ordered In0.6Al0.4P0.8Sb0.2 in R3m, no. 160, (11-20)-oriented surface, 4.1 Å film | DFT-LDA | EA 3.87 eV
Ga6PAs4Sb in Pm | HSE06 hybrid DFT | calculated width of the largest electronic gap close to EF 0.923 eV | calculated E_LUMO − E_HOMO 0.923 eV
FeCoPtNi in R3m, (11-20) surface, 5.2 Å film | r2SCAN meta-GGA | WF 4.62 eV
Sr4RuFe3O12 in P4/mmm, no. 123, neutral iron vacancy defect (VFe) (site 1 of 3), 40-atom cell, from the pure elements | DFT (PBEsol) (remark: doubtful: the cells may be in different spin or electronic states, so their differences needn't come from the stated change) | ΔEf 4.31 eV
Eu3Cu2Zn2P4 in P-3m1, no. 164, arsenic-on-phosphorus substitution (AsP) (4-fold site), 1 in 12 | DFT (PBEsol) | DOS near EF (about ±0.4 eV) 1.746 states/eV per atom | degree of spin polarisation around EF 94.73 % | cell spin magnetic moment 62.99 μB | maximum site-projected spin moment 6.769 μB
Pb3Sn2S2Se3 in R3m, no. 160 | DFT (PBEsol) | heat of formation -0.51 eV atom⁻¹
TiPtAu in P4/nmm, (110) surface, 9.5 Å film | r2SCAN meta-GGA | WF 4.74 eV
La2Pd6BSn in C2/m, neutral Sn interstitial, 30-atom cell | r2SCAN+D3(BJ)+SOC | DOS near EF (about ±0.4 eV) 0.449 states/eV per atom
ordered ZnSiP0.5As1.5 in C2, no. 5, sulfur-on-phosphorus substitution (SP), 1 in 4 | HSE06 hybrid DFT | substitutional energy 0.99 eV
zinc-blende InAs, sulfur-on-arsenic substitution (SAs), 1 in 16 | mBJ | calculated width of the largest electronic gap close to EF 0.470 eV | calculated E_LUMO − E_HOMO 0.000 eV; vs observed: undoped InAs (zinc blende, F-43m): band gap = 0.42 eV
Y5AgSeS3 in Cm, no. 8 | PET-MAD-S 1.6 (machine-learned potential) | heat of formation -1.81 eV atom⁻¹
Ca2SnO4 in Pbam, Mn substituting for Sn, 1 in 8 | BLYP+U | cell spin magnetic moment 3.002 μB | maximum site-projected spin moment 3.093 μB